* V5Al3 [C2/m, #12], substitutional W on the vanadium site (next to 4 Al and 8 V), 1 out of 20: BEEF-vdW (remark: doubtful: it includes the strain energy of another functional's geometry) ΔE_sub 0.34 eV
* Mg2Si [Pnma], Sb substituting for Si, 1 in 16: AM05 (remark: doubtful: it includes the strain energy of another functional's geometry) ΔE_sub -0.53 eV
* IrRhP4 [Pc, #7]: DFT-LDA strong-absorption onset (α = 10 μm⁻¹) 1.534 eV, optical reflectance for 589 nm light 46.28 %, 589 nm refractive index 4.991, extinction coefficient at 589 nm 1.127, 193 nm refractive index 1.944, extinction coefficient at 193 nm 2.517
* La3RuIn [P63/mmc], (10-10) surface, 13.0 Å film: BLYP work function Φ 1.92 eV
* In2Ga4PAs5 [P3m1], neutral As-on-Ga antisite (site 3 of 4), 36-atom cell, from the pure elements: DFT (PBEsol) formation energy E_f 1.80 eV
* Cd2SnGeAs4 [I-4], neutral Cd vacancy (site 1 of 2), 32-atom cell: HSE06 hybrid DFT calculated widest gap in the density of states around EF 0.494 eV, calculated HOMO-LUMO energy gap ΔEHL 0.000 eV
* RbBeF3 [P212121, #19], neutral H interstitial defect, supercell size: 40 atoms: HSE06 hybrid DFT (remark: doubtful: two programs disagree under PBEsol) maximum spin magnetic moment on a single atom 0.834 μB
* MgLa14Bi [P4/mmm, #123]: DFT-LDA average DOS within approximately ±0.4 eV of the Fermi level 1.475 states/eV per atom
* L10 NiFe [P4/mmm, #123]: DFT-LDA volume per atom 10.3 Å3/atom [experiment: volume 11.49 Å³/atom (diffraction)]
* In2GaP3 [Pmm2, #25], substitutional Sb on the P site (site 4 of 4), 1 out of 12: r2SCAN meta-GGA unit cell dimension a 4.098 Å, b 12.34 Å, c 5.803 Å, average of the 4 shortest interatomic distances from the doping site 2.733 Å, relative change in volume per atom 2.833 %
* AgCu2MnSe4 [I-42m, #121]: DFT (PBEsol) elastic modulus C13 64.15 GPa, elastic modulus C33 73.45 GPa, elastic modulus C44 13.01 GPa, maximum spin magnetic moment on a single atom 2.596 μB, Poisson's ratio (Voigt–Reuss–Hill average) 0.422
* InAlSe2 [Pnma]: rev-vdW-DF2 calculated band-gap energy 1.04 eV
* SrSn2Te3 [Pmc21, #26]: DFT (PBEsol) incompressibility 34 GPa
* CsPbCl2Br [Cmmm, #65], substitutional Au on the Pb site, 1 out of 6: MACE-MPA-0 (machine-learned potential) ΔE_sub 3.04 eV
* Zr3Rh2NiGa3 [P-62m, #189]: r2SCAN meta-GGA unit cell dimension a 7.152 Å, c 3.343 Å, ρ 8.379 g/cm³, mean nearest-neighbor separation 2.623 Å, minimum nearest-neighbour distance 2.482 Å
* Ba3YNb2O9 [P-3m1, #164], neutral Nb self-interstitial, 30-site supercell, all Δμ = 0 relative to the elemental phases: optB88-vdW (remark: doubtful: it includes the strain energy of another functional's geometry) formation energy E_f 7.26 eV
* BaAu2GaAl [P4/nmm]: optB86b-vdW (remark: doubtful: it includes the strain energy of another functional's geometry) formation energy per atom -0.63 eV atom⁻¹
* V2Mn3CoSi2 [R3m], Pt substituting for Co, 1 in 4: DFT (PBEsol) average DOS within approximately ±0.4 eV of the Fermi level 0.558 states/eV per atom
* RuNi2Pt3 [Amm2]: HSE06 hybrid DFT total magnetic moment per atom 0.87 μB/atom
* MnCo3 [P-6m2, #187]: HSE06 hybrid DFT average DOS within approximately ±0.2 eV of the Fermi level 0.423 states/eV per atom, spin polarisation in the vicinity of the Fermi level -54.20 %, maximum spin magnetic moment on a single atom 3.428 μB [experiment: Co0.75Mn0.25 (alloy, Fm-3m): ordered moment 0.6 μB (for Co, average moment)]
* La4Si2Sb [I-42d, #122]: HSE06 hybrid DFT average DOS within approximately ±0.4 eV of the Fermi level 0.603 states/eV per atom
* TiIrCoAl (1 1 0) [P4mm, #99], film 4.3 angstroms in thickness: HSE03 average DOS within approximately ±0.2 eV of the Fermi level 0.584 states/eV per atom
* RbLaS2 [R-3m], neutral S vacancy, 28-atom cell, from the pure elements: DFT-LDA (remark: doubtful: it includes the strain energy of another functional's geometry) formation energy E_f 4.93 eV
* Co2Al5 [P63/mmc]: vdW-DF-cx (remark: doubtful: it includes the strain energy of another functional's geometry) formation energy per atom -0.47 eV atom⁻¹ [experiment: formation enthalpy -0.43 eV/atom (experimental value quoted from de Boer et al.)]
* Rh7Co2 [P-31m]: DFT (PBEsol) (remark: not the ground state) volume per atom 12.9 Å3/atom
* GdTe2 [P4/nmm, #129]: HISS spin polarisation in the vicinity of the Fermi level 13.12 %, maximum spin magnetic moment on a single atom 7.086 μB
* Mo2Sb3 [C2/m, #12], substitutional Sn on the Sb site (site 3 of 3), 1 out of 18: r²SCAN+rVV10 (remark: doubtful: it includes the strain energy of another functional's geometry) ΔE_sub 0.07 eV
* Zn4SeTe3 [P-43m, #215], substitutional P on the Se site, 1 out of 4: WC (remark: doubtful) ΔE_sub 1.26 eV
* ScRhGaAl4 [P4/mmm, #123], neutral Al-site vacancy, 28-site supercell, all Δμ = 0 relative to the elemental phases: PET-OMAD-S (machine-learned potential) formation energy E_f 1.67 eV
* Mn5Si3-type Zr5Si3, substitutional Mo on the Zr site (8-fold site), 1 out of 20: HSE06 hybrid DFT ΔE_sub 0.53 eV
* Cs4Fe2O5 [C2/c, #15], substitutional Zn on the Fe site, 1 out of 8: r²SCAN+rVV10 (remark: not the ground state; doubtful: it includes the strain energy of another functional's geometry) ΔE_sub 0.81 eV
* Cd2Hg2STe3 (0 1 0) [Cm, #8], film 6.7 angstroms in thickness: DFT (PBEsol) electron affinity (EA) 4.19 eV